Simulation summary

* C15 TaV₂, (001) plane strained biaxially by +1.2%: PBE (remark: without LO-TO splitting) highest Γ-point phonon frequency 354 cm^-1
* RhCu (space group P-6m2): r²SCAN (remark: doubtful: it includes the strain energy of another functional's geometry) E − E(Pmma) -8.24 meV per atom
* Ru₅Cu₂Al₇ (space group P4/mmm), (001) plane strained biaxially by +1.6%: PBEsol strain energy per atom 6.684 meV per atom, average in-plane normal stress (+ tensile, − compressive) 5.163 GPa
* hexagonal InN: PBE lowest Γ-point phonon frequency excluding acoustic modes (imaginary reported as negative) 84.00 cm^-1
* Ca2TiSiO6 (space group P4/mmm): PBE (remark: without LO-TO splitting) highest Γ-point phonon frequency 842 cm^-1
* CaCu5-type GdCo₅, -4.5% axial strain along [0001] at fixed cross-section: PBE magnetic moment 2.32 Bohr magnetons per atom; vs lab value: unstrained GdCo5 (hexagonal, P6/mmm): saturation moment per atom 0.2 μB (0 K)
* VMoN₂ (space group P-6m2): PBE (remark: doubtful: it includes the strain energy of another functional's geometry) E_form -0.70 eV per atom
* face-centered cubic Ti: PBEsol density of states within about 0.2 eV of the Fermi energy 1.642 states/eV per atom, Fermi velocity averaged over the Fermi surface 3.571 10⁵ m/s, Voigt–Reuss–Hill shear modulus 37.21 GPa, E_VRH 100.7 GPa, single-crystal elastic constant C11 139.1 GPa, single-crystal elastic constant C12 101.8 GPa; vs lab value: Ti (phase not stated): shear modulus 44 GPa (298 K, from measured Young's modulus and Poisson's ratio, impulse excitation); Ti (α, P63/mmc): Young's modulus 105 GPa (commercially pure)
* cubic CuRh₂O₄, +0.75% axial strain in the [110] direction: PBEsol max. atomic spin moment ms 0.226 Bohr magnetons, strain energy per atom 0.152 meV per atom; vs lab value: unstrained CuRh2O4 (tetragonally distorted spinel, I41/amd): ordered moment 0.56 μB (powder, for Cu, 4 K, neutron scattering)
* chalcopyrite ZnGeSb₂: PBE volume 29.6 Å3/atom
* CdZnSSe (space group P3m1), +1% (0001) biaxial strain, out-of-plane dimension fixed: LDA calculated lowest direct band-gap energy E_dir 1.071 eV; vs lab value: Cd0.5Zn0.5S0.5Se0.5 (wurtzite, P63mc): band gap 2.45 eV (film, 300 K, optical transmission)
* Mg2ZnO3 (space group P-6m2), +1.2% uniaxial strain along [1-100]: PBEsol volume 11.3 Å3/atom
* BiSbTe₄ (space group C2/m): PBEsol E_form -0.06 eV per atom
* AuScSeTe (space group P3m1), under 2 GPa: PBEsol volume 26.2 Å3/atom
* InSbSeTe2, sheet: PBE (remark: doubtful) conduction band minimum below the vacuum level 4.81 eV
* Bi₂GaSbTe₆, 2D sheet, constrained to the Bi₂InSbTe₆ lattice: r²SCAN E_vac − E_VBM 5.21 eV